{"formula": "α-nickel(II) sulfide", "xc": "optB86b-vdW", "atomic volume [Å3/atom]": 13.2, "measured": "volume = 13.60 Å³/atom (diffraction)"}
{"formula": "KNbO3", "sg": "Pm-3m", "xc": "HSEsol", "G (polycrystalline average) [GPa]": 134, "orientation-averaged Young's modulus [GPa]": 332, "Poisson coefficient ν in the isotropic approximation": 0.240, "c11 [GPa]": 463, "c12 [GPa]": 87.4, "c13 [GPa]": 87.4, "measured": "C11 = 255 GPa (cubic, high-temperature cubic phase), C12 = 80 GPa (cubic, high-temperature cubic phase)"}
{"formula": "niobium pentaiodide (NbI₅)", "sg": "#2", "case": "r2SCAN+rVV10 optimized structure", "xc": "PBEsol-1/2", "theoretical E_g^dir [eV]": 1.39}
{"formula": "antimony sulfobromide (SbSBr)", "sg": "#62", "case": "r2SCAN+rVV10 optimized structure", "xc": "G0W0@PBE", "theoretical E_g^dir [eV]": 2.66, "measured": "band gap = 2.22 eV (SbSI type)"}
{"formula": "calcium manganese oxide CaMn₂O₄", "sg": "#57", "xc": "r²SCAN+U", "longitudinal sound speed c_l [km s⁻¹]": 7.08, "S-wave velocity V_S [km s⁻¹]": 4.13, "Debye temperature (Θ_D) [K]": 611}
{"formula": "epsilon-Cu₃Sn", "sg": "#63", "xc": "PET-OMat (a learned potential that was trained on PBE), at its own relaxed structure and not DFT's", "atomic volume [Å3/atom]": 14.5, "measured": "volume = 14.29 Å³/atom (293 K, diffraction)"}
{"formula": "rock-salt magnesium sulfide", "xc": "r²SCAN0", "Γ-point TO mode frequency [cm⁻¹]": 239, "measured": "zone-centre TO phonon = 251 cm⁻¹ (NaCl type)"}
{"formula": "alpha-lithium nitride", "xc": "PET-OMATPES (a learned potential that was trained on r²SCAN), at its own relaxed structure and not DFT's", "atomic volume [Å3/atom]": 10.9, "measured": "volume = 11.36 Å³/atom (diffraction)"}
{"formula": "Li3Al2", "sg": "R-3m", "xc": "DFT-LDA", "lattice parameter a [Å]": 4.372, "cell length c [Å]": 13.780, "measured": "a = 4.508, c = 14.259 Å"}
{"formula": "defect chalcopyrite zinc gallium selenide", "xc": "optB88-vdW", "theoretical energy gap [eV]": 1.27, "measured": "band gap = 2.2 eV (defect chalcopyrite, 298 K, approximate)"}
{"formula": "α-GeSe", "sg": "Pnma", "xc": "r²SCAN+D4", "lattice parameter a [Å]": 11.009, "cell parameter along the b axis [Å]": 3.790, "cell length c [Å]": 4.593, "measured": "a = 10.828, b = 3.834, c = 4.382 Å (orthorhombic Pnma, 300 K, Pnma setting, powder XRD, on the paper's own axes)"}
{"formula": "cubic rubidium hexabromotellurate", "xc": "B3LYP", "theoretical energy gap [eV]": 3.12, "measured": "optical gap = 2.07 eV (powder, UV-visible absorption edge)"}
{"formula": "Ag₂Nb(S₂)(P₂S₆)", "sg": "#62", "case": "single point on the r2SCAN geometry", "xc": "CAM-B3LYP", "theoretical E_g^dir [eV]": 5.63}
{"formula": "Cs₂CdGe₃Se₈", "sg": "#19", "xc": "PBE0", "theoretical energy gap [eV]": 3.33, "measured": "band gap = 2.49 eV (orthorhombic)"}
{"formula": "α-strontium aluminate", "xc": "hybrid DFT (HSE06)", "theoretical energy gap [eV]": 5.92, "measured": "optical gap = 6.5 eV (onset of fundamental absorption in VUV spectra)"}
{"formula": "sillenite Bi₁₂TiO₂₀", "xc": "BLYP", "c33 [GPa]": 79.3, "c44 [GPa]": 10.2, "c66 [GPa]": 10.2, "measured": "C44 = 24 GPa (295 K)"}